First-principles data

| formula | symmetry | case | expt. | method | remark | result |
|---|---|---|---|---|---|---|
| rhombohedral GeBiSbTe₄ | R3m, No. 160 | - | - | LDA | - | formation energy -0.12 eV per atom |
| Chevrel-phase LiMo₆Se₈ | R-3, No. 148 | -1.5% (0001) biaxial strain | - | PET-MAD-S 1.6 (machine-learned potential) | - | volume 20.5 Å³ per atom |
| rhombohedral Cd₃Mn₂Te₅ | R-3m, No. 166 | [11-20] axis strained by +2.25%, remaining dimensions unchanged | - | PBEsol | not the ground state | magnetic moment 0.91 μB per atom |
| α-Sn | Fd-3m, No. 227 | - | Sn (alpha-Sn, diamond structure, Fd-3m): highest zone-centre phonon 197 cm⁻¹ (film, Raman spectroscopy) | PBEsol | without LO-TO splitting | highest zone-center phonon 185 cm⁻¹ |
| rhombohedral ZnSnN₂ | R3m, No. 160 | - | - | PBEsol | - | bulk modulus 141 GPa |
| cubic RbKRhF₆ | F-43m, No. 216 | uniaxial [001] strain of +0.75% | - | PBEsol | - | density 3.813 g/cm³; mean distance to the nearest neighbour 2.158 Å; shortest distance from Rb to its first shell of neighbours 2.970 Å; longest distance from Rb to its first shell of neighbours 2.983 Å |
| Ti8Si5Ge3 | Pm | +1% uniaxial strain along [010] | - | PBEsol | - | calculated band gap 0.00 eV |
| orthorhombic SmLaRh₂Ni₂ | Imm2, No. 44 | - | - | PET-OMat-S (machine-learned potential) | - | volume 17.4 Å³ per atom |